Calculated properties

With PBEsol, we obtain for scheelite-type BaWO4 (I41/a) a mean atomic volume of 16 Å3/atom.
With HSE06, we obtain for the (100) surface plane of LiAg₂Br₃ (Cmmm) (8.4-Å-thick slab) a calculated band gap E_g of 2.4 eV.
Calculations on Ta3Nb4VC6N2 (Cm) with RPBE yield a density of states within about 0.4 eV of the Fermi energy of 0.654 states/eV per atom.
With PBE, we obtain for a thin (100)-oriented layer of tin antimonide (roughly 15 angstroms thick) (remark: doubtful) a density of states within about 0.2 eV of the Fermi energy of 0.434 states/eV per atom.
With PBE, we obtain for a neutral Si-on-Ge antisite (SiGe) (site 1 of 3) in ordered Ge₁.₅Si₁.₅N₄ (Cc) (supercell size: 28 atoms) an average outward displacement of the defect's nearest neighbors of -0.084 angstrom and a greatest distance moved by any host atom of 0.098 angstrom.
With r²SCAN, we obtain for a neutral Ni interstitial (Niᵢ) in LaNiSi (I4₁md) (supercell size: 30 atoms) a density of states within about 0.4 eV of the Fermi energy of 0.612 states/eV per atom.
With PBEsol, we obtain for the (112̄0) surface plane of AgCrSeTe (R3m) (7.5-Å-thick slab) a highest spin moment of any atom of 3.376 Bohr magnetons.
Calculations on a neutral Mo interstitial in MoWS4 (P-6m2) (under -1% of biaxial strain in the (0001) plane, 24-atom cell) with PBE0 (remark: doubtful) yield a total spin magnetic moment of the cell of 0.500 Bohr magnetons and a highest spin moment of any atom of 0.067 Bohr magnetons.
With optB88-vdW, we obtain for the (110) surface plane of γ-copper(I) iodide (F4̄3m) (6.3-Å-thick slab) an ionization potential (IP) of 5.1 eV. In the lab, CuI (F-43m) shows an ionisation energy of 6 eV (photoemission threshold).
Calculations on ordered In₀.₅Al₀.₅P (Cm) with r²SCAN yield a calculated width of the largest electronic gap close to E_F of 1.848 eV and a calculated E_LUMO − E_HOMO of 1.848 eV. When In0.5Al0.5P (zincblende random alloy, F-43m) is measured, the smallest direct gap is 2.6 eV (film, low-temperature optical absorption).
With PBEsol, we obtain for the (110) surface plane of beta-mercury sulfide (F4̄3m) (10.4-Å-thick slab) an ionization potential (IP) of 5.5 eV. Experimentally, HgS (phase not stated) has an ionisation energy of 5.9 eV (photoelectric threshold).
With r²SCAN, we obtain for a neutral missing C atom (VC) in wurtzite silicon carbide ((0001)-oriented, in-plane biaxial strain of -0.75%, supercell size 48 atoms) an average outward displacement of the defect's nearest neighbors of -0.035 angstrom and a greatest distance moved by any host atom of 0.079 angstrom.